* K2ZrTiO6 (Cm): r²SCAN mean electron effective mass 1.67 electron masses
* CaSb4 (P21/c): LDA (remark: doubtful) hole mass (harmonic mean over directions) 0.447 m_e
* Sr3Zn4Si2 (C2/m): r²SCAN shortest distance from Sr to its first shell of neighbours 3.297 Å, longest distance from Sr to its first shell of neighbours 3.481 Å
* BeCu2GeS4 (I-4), -1.5% biaxial strain in the (001) plane: r²SCAN onset of strong absorption (10 per μm) 2.026 eV, reflectance at 589 nm 33.70 %, refractive index at 589 nm 3.602, extinction coefficient at 589 nm 0.743, refractive index at 193 nm 2.311, extinction coefficient at 193 nm 1.376
* CsIF6 (R-3m): AM05 (remark: without LO-TO splitting) highest zone-center phonon frequency 541 cm⁻¹
* Tl2CaMn2Te4 (C2/m): GGA-PBEsol formation energy -0.47 eV per atom
* ZnTeSe2 (C2/m): rev-vdW-DF2 density 6.077 g/cm³, lattice constant a 7.045 Å, lattice constant b 3.992 Å, lattice constant c 7.606 Å, β of the conventional cell 116.3 °
* α-cristobalite GeO2, -2.4% uniaxial strain along [110], other dimensions held: LDA hole mass (harmonic mean over directions) 2.206 m_e, energy relative to the unstrained cell 1.079 meV/atom, uniaxial stress, positive in tension -0.940 GPa
* Ti2MnRh2PdGa2 (P-4m2): GGA-PBEsol (remark: without LO-TO splitting) highest zone-center phonon frequency 304 cm⁻¹
* SnBiSe3 (R-3): HSE06+D3 (remark: doubtful: two programs disagree under rev-vdW-DF2) calculated band gap 0.64 eV
* ZrCo5 (F-43m), -3.6% uniaxial strain along [111]: OFR2 net magnetic moment 1.10 μB per atom
* BaAl2Sn2O8 (P-3): r²SCAN elastic constant C33 104.8 GPa, elastic constant C44 19.63 GPa, Poisson's ratio (Hill average) 0.358, longitudinal speed of sound in a polycrystal 5.162 km/s, transverse speed of sound in a polycrystal 2.427 km/s, elastic Debye temperature 314.1 K
* Au2CdTe2 (P21/m): GGA-PBEsol density of states within about 0.2 eV of the Fermi level 0.385 states/eV per atom
* In2GaSbAs4 (I-42m), on the lattice of In2GaAlAs4: TM density of states within about 0.2 eV of the Fermi level 0.262 states/eV per atom
* ZrSi2 (P6222): LDA volume 16.0 Å³ per atom [measured: ZrSi2 (Cmcm): volume 16.79 Å³/atom (diffraction)]
* gray As (R-3m): vdW-DF3-opt2 volume 22.1 Å³ per atom [measured: volume 21.30 Å³/atom (4 K, diffraction)]
* CsHBr2 (I4/mcm): SG4 shear modulus (Hill average) 4.38 GPa, Young's modulus (Hill average) 11.23 GPa, elastic constant C11 14.03 GPa, elastic constant C12 7.75 GPa, elastic constant C13 5.28 GPa
* uzonite (As4S5): optPBE-vdW volume 26.8 Å³ per atom [measured: volume 25.16 Å³/atom (diffraction)]
* L10 NiFe (P4/mmm): GAM (remark: not the ground state) calculated band gap 0.00 eV
* Rb3TaTe4 (I-43m), +2.4% biaxial strain in the (001) plane: LDA calculated band gap 1.29 eV
* BiI (F-43m): rev-vdW-DF2 volume 52.4 Å³ per atom [measured: BiI (C2/m): volume 39.78 Å³/atom (diffraction)]
* Hf2Ti4NiSb (Pm), +0.8% biaxial strain in the (100) plane: HSE12s calculated band gap 0.00 eV
* Tl2CuMnCl6 (C2/m), spins parallel: LDA largest spin moment on one atom 3.586 μB
* L12 Pd3Sn, -3% biaxial strain in the (001) plane, other dimensions held: LAK energy relative to the unstrained cell 30.05 meV/atom, mean in-plane stress, positive in tension -9.936 GPa